HfW in Cmmm; r²SCAN; transverse speed of sound in a polycrystal 1.958 km/s; elastic Debye temperature 249.3 K
Hf₂VWSi₄ in Pmmm; rev-vdW-DF2; density of states within about 0.2 eV of the Fermi level 0.680 states/eV per atom
SnGe2O6 in C2; PBE0@PBE; theoretical band gap 5.07 eV
spinel magnesium orthogermanate; vdW-DF-C09; volume 10.3 Å³/atom; vs observed: volume = 10.01 Å³/atom (diffraction)
yttrium niobate (YNbO₄) in P4̄m2; r²SCAN (remark: doubtful: it includes the strain energy of another functional's geometry); formation energy -3.27 eV/atom
BaHoFe₄O₇ in P2₁; PBE+U; volume 14.3 Å³/atom
hexagonal lanthanum oxide; SevenNet-l3i5 (machine-learned potential); volume 16.6 Å³/atom; vs observed: La2O3 (Ia-3): volume = 18.62 Å³/atom (diffraction)
HgZnTe2 in P-4m2, on the lattice of CdZnTe2; revPBE+D3(BJ); theoretical smallest direct gap 0.233 eV
alpha-ZrSi in Pnma; GGA-PBEsol; formation energy -1.03 eV/atom; vs observed: formation enthalpy = -37 kcal/mol (FeB type, 298 K)
CdZnSeTe in Pmm2, biaxial ε_∥ = +2%, (001) plane; LDA; energy relative to the unstrained cell 3.665 meV/atom; mean in-plane stress, positive in tension 1.123 GPa
Li₂InV in P6₃/mmc, under 2 GPa pressure; MACE-MPA-0 (machine-learned potential); volume 19.3 Å³/atom
KTlCl₂ in P3̄m1; PET-MAD-S 1.6 (machine-learned potential); volume 32.3 Å³/atom
GaB₅N₃P₃ in P3m1; GGA-PBE (remark: doubtful: the gap is so narrow that the bands may be crossed or inverted); theoretical smallest direct gap 0.021 eV
LiAg in P3m1, +3% [112̄0] uniaxial strain; GGA-PBE; volume 17.6 Å³/atom; vs observed: unstrained LiAg (Pm-3m): volume = 15.90 Å³/atom (diffraction)
gold(I) bromide (AuBr), 2D sheet, biaxial strain ε_∥ = -1%; r²SCAN; ionization energy 5.56 eV
ordered ZnS₀.₅Se₀.₅ in Cm; r²SCAN; theoretical band gap 2.26 eV
alpha-beryllium oxide, -3% [0001] uniaxial strain; SevenNet-l3i5 (machine-learned potential); volume 6.9 Å³/atom; vs observed: unstrained BeO (P63mc): volume = 6.90 Å³/atom (diffraction)
antifluorite Mg2Ge in Fm-3m; CHGNet 0.3.0 (machine-learned potential); longitudinal speed of sound in a polycrystal 5.268 km/s; transverse speed of sound in a polycrystal 2.252 km/s; elastic Debye temperature 270.1 K; vs observed: Debye temperature = 488 K
MgZn₂O₃ in P3m1, biaxial ε_∥ = +1.5%, (101̄0) plane; LDA; mean electron effective mass 0.23 m_e
rock-salt magnesium sulfide; PBE0; theoretical band gap 4.50 eV
PZT 50/50 (Pb₂ZrTiO₆) in I4mm; HSE; theoretical smallest direct gap 3.983 eV
ordered Al₀.₂₅In₀.₇₅P in P4̄3m, +1% [110] uniaxial strain; GGA-PBEsol; density 4.262 g/cm³; mean distance to the nearest neighbour 2.447 Å; shortest distance from In to its first shell of neighbours 2.538 Å; longest distance from In to its first shell of neighbours 2.545 Å; mean transverse strain -0.282 %
MgScGaC2 in P-4m2; r²SCAN; lowest optical phonon at the zone centre (negative if imaginary) -97.85 cm⁻¹
C, sheet, -1% uniaxial strain in its plane, at right angles to a shortest lattice vector; GFN1-xTB (tight binding) (remark: doubtful: the k-mesh, or the interpolation on it, may be too coarse); energy relative to the unstrained cell 2.407 meV/atom; uniaxial stress, positive in tension -3.244 N/m